- KCr5Te6Se2 (C2/m): r2SCAN fit to orders, Monte Carlo T_C (energy-mapping method) 250 K
- Li₂ZnGe (P6₃/mmc, #194): DFT (r2SCAN) volume per atom 16.2 Å³/atom; vs observed: Li2ZnGe (F-43m): volume = 14.28 Å³/atom (diffraction)